DFT results

compound & symmetry & case & theory & remark & result & measured \\
\hline
rhombohedral InGaS3 & R3c & biaxially strained by -0.8% in the (0001) plane & DFT (PBE) & - & ΔE vs. the undeformed cell 1.459 meV/atom; average in-plane stress (σxx + σyy)/2 (tensile > 0) -1.322 GPa & - \\
tetragonal NbZr3O8 & I4/mmm & - & DFT (PBE) & - & bulk modulus B0 242 GPa & - \\
Sc2InYN4 & Cmmm & - & DFT (PBEsol) & - & V/N 12.3 Å^3/atom & - \\
cubic SnGe5N8 & F-43m & ε_[001] = +1.6%, uniaxial & HSE06@PBE & - & calculated E_gap 2.40 eV & - \\
orthorhombic NbMo & Cmmm & - & DFT-LDA & - & density of states within about 0.2 eV of the Fermi energy 0.587 states/eV per atom; mean magnitude of the group velocity on the Fermi surface 8.052 10⁵ m/s & - \\
orthorhombic Mg3SnO4 & Cmmm & - & HSE06@PBE & - & calculated E_gap 1.19 eV & - \\
33R-carborundum & R3m & ε_[0001] = +1.6%, uniaxial & HSE06 hybrid DFT & - & calculated E_gap 2.82 eV & unstrained SiC (33R, R3m): band gap = 3.0 eV (4.2 K) \\
fcc metallic silver & - & - & DFT (PBE) & - & V/N 17.8 Å^3/atom & volume = 16.87 Å³/atom (diffraction) \\
tetragonal CaNi2As2 & I4/mmm & fixed EuNi2As2 cell & DFT (PBE) & - & average nearest-neighbor distance 2.540 Å; mean bond length between the Ca site and its 16 nearest neighbours 3.233 Å & - \\
monoclinic InAlGa2N3P & Pm & -3% biaxial strain parallel to (001), zero out-of-plane strain & RPBE & - & ΔE vs. the undeformed cell 26.23 meV/atom; average in-plane stress (σxx + σyy)/2 (tensile > 0) -9.804 GPa & - \\
trigonal SnPBr & P3m1 & - & DFT-LDA & doubtful: the gap is so narrow that the bands may be inverted & orientationally averaged effective hole mass (harmonic average) 0.397 m_e & - \\
trigonal HgZnS2 & P3m1 & ε_[11-20] = -1.5%, uniaxial & DFT (PBEsol) & without LO-TO splitting & maximum zone-center phonon frequency (no LO-TO splitting) 327 1/cm & - \\